1T-nickel ditelluride
functional: rev-vdW-DF2
lattice constant a: 3.864 Å
lattice constant c: 5.257 Å
expt.: a = 3.855, c = 5.267 Å (295 K, powder X-ray diffraction)

LaIrGe3 (space group I4mm), Si substituting for Ge (4-fold site), 16.7% Si
functional: r2SCAN meta-GGA
lattice constant a: 4.421 Å
lattice constant c: 10.07 Å
mean distance from the doped site to its 4 nearest neighbours: 2.538 Å
change in volume per atom: -1.462 %